Calculated properties

Crystal & Space group & Theory & Remark & Result & experimental value \\
\hline
SnSiS2Se2 & C2 & PBEsol & - & direction-averaged optical dielectric constant 6.750; mean long-wavelength refractive index 2.598 & - \\
Al2CS & R3m & PBE & - & direction-averaged optical dielectric constant 7.023 & - \\
HfO$_{8}$Si$_{2}$Ti & I$\bar{4}$m2 & PBE & - & direction-averaged optical dielectric constant 4.878; mean long-wavelength refractive index 2.208; birefringence Δn (n$_{e}$ − n$_{o}$) 0.054 & - \\
TlAgAl2F8 & I4/mmm & AM05 & - & direction-averaged optical dielectric constant 2.688; mean long-wavelength refractive index 1.640 & - \\
CsK3Se6 & Cm & PBE & doubtful & direction-averaged optical dielectric constant 5.836; mean long-wavelength refractive index 2.416 & - \\
cubic Br$_{6}$Cs$_{2}$Sn & - & PBEsol & doubtful & direction-averaged optical dielectric constant 3.637; mean long-wavelength refractive index 1.907 & - \\
cubic SeZn & - & PBEsol & doubtful & direction-averaged optical dielectric constant 7.447 & electronic permittivity 5.9 \\
CdMg3O4 & Pm & PBEsol & - & direction-averaged optical dielectric constant 3.610; mean long-wavelength refractive index 1.900 & - \\
CuAg3Br4 & P-43m & r2SCAN+D4 & doubtful & direction-averaged optical dielectric constant 4.506; mean long-wavelength refractive index 2.123 & - \\
CsO3Cl & R3m & PBE & - & direction-averaged optical dielectric constant 2.376; mean long-wavelength refractive index 1.541; birefringence Δn (n$_{e}$ − n$_{o}$) -0.112 & refractive index 1.508 (powder, at 589 nm, along c, grain immersion in white light) \\
C$_{2}$O$_{6}$Ti & C222 & PBEsol & - & direction-averaged optical dielectric constant 3.916 & - \\
MgAgAs-type GePtTi & - & r2SCAN & doubtful & direction-averaged optical dielectric constant 17.51; mean long-wavelength refractive index 4.184 & - \\
BaCl$_{2}$F$_{2}$Sr & Imma & PBE & - & direction-averaged optical dielectric constant 2.886; mean long-wavelength refractive index 1.699 & - \\
B3P2As & I-4m2 & PBEsol & doubtful & direction-averaged optical dielectric constant 9.553; mean long-wavelength refractive index 3.091 & - \\
LiNbO3-type O$_{3}$SnZn & - & PBEsol & doubtful & direction-averaged optical dielectric constant 4.901; mean long-wavelength refractive index 2.214 & - \\
HfO$_{6}$Sr$_{2}$Zr & P4/mmm & PBEsol & - & direction-averaged optical dielectric constant 4.535 & - \\
schiavinatoite (BNbO$_{4}$) & - & PBE & - & direction-averaged optical dielectric constant 5.962; mean long-wavelength refractive index 2.442; birefringence Δn (n$_{e}$ − n$_{o}$) -0.023 & - \\
β-Li$_{3}$O$_{4}$P & - & PBEsol & - & direction-averaged optical dielectric constant 2.574; mean long-wavelength refractive index 1.604 & refractive index 1.55 (at 589 nm, least principal value, optical mineralogy) \\
AgTaO3 & R-3c & PBEsol & - & direction-averaged optical dielectric constant 7.007; mean long-wavelength refractive index 2.647 & - \\
Cu$_{3}$S$_{2}$Se$_{2}$Ta & Cmm2 & PBEsol & - & direction-averaged optical dielectric constant 7.024; mean long-wavelength refractive index 2.650 & - \\
BaCa$_{3}$Cl$_{4}$F$_{4}$ & I4mm & PBE & - & direction-averaged optical dielectric constant 2.987; mean long-wavelength refractive index 1.728; birefringence Δn (n$_{e}$ − n$_{o}$) -0.030 & - \\
Al$_{2}$MgO$_{4}$ spinel & Fd$\bar{3}$m & PBE & - & direction-averaged optical dielectric constant 3.069; mean long-wavelength refractive index 1.752; birefringence Δn (n$_{e}$ − n$_{o}$) 0.000 & electronic permittivity 3 (square of refractive index), refractive index 1.718 (spinel, at 589 nm, red gem spinel) \\
tetragonal PbTiO3 & P4mm & PBEsol & - & direction-averaged optical dielectric constant 6.251; mean long-wavelength refractive index 2.500 & electronic permittivity 6.25, refractive index 2.668 (ceramic, at 633 nm, 300 K, ellipsometry) \\
O$_{4}$TiZr & I$\bar{4}$m2 & PBE & - & direction-averaged optical dielectric constant 5.592 & - \\
zinc-blende MgTe & - & PBE & - & direction-averaged optical dielectric constant 5.495 & - \\
tetragonal O$_{3}$SrTi & - & PBEsol & - & direction-averaged optical dielectric constant 6.368; mean long-wavelength refractive index 2.523 & O3SrTi (Pm-3m): refractive index 2.49; O3SrTi (perovskite, Pm-3m): electronic permittivity 5.2 \\
Br$_{5}$ClCs$_{2}$Te & I4mm & PBEsol & - & direction-averaged optical dielectric constant 4.070; mean long-wavelength refractive index 2.017 & - \\
BaI$_{2}$Na$_{4}$S$_{2}$ & P4/mmm & PBEsol & - & direction-averaged optical dielectric constant 3.552; mean long-wavelength refractive index 1.885 & - \\
KLaHf2O6 & Fm-3m & PBE & - & direction-averaged optical dielectric constant 4.868; mean long-wavelength refractive index 2.206; birefringence Δn (n$_{e}$ − n$_{o}$) 0.000 & - \\
Cs2AgGaCl6 & P-3m1 & PBE+D3(BJ) & - & direction-averaged optical dielectric constant 2.865; mean long-wavelength refractive index 1.693; birefringence Δn (n$_{e}$ − n$_{o}$) 0.068 & - \\
Hf$_{2}$N$_{8}$Si$_{3}$Zr & P1 & PBEsol & - & direction-averaged optical dielectric constant 6.873; mean long-wavelength refractive index 2.622 & - \\
AgAuNa$_{6}$O$_{2}$ & Fm$\bar{3}$m & PBEsol & doubtful & direction-averaged optical dielectric constant 8.104 & - \\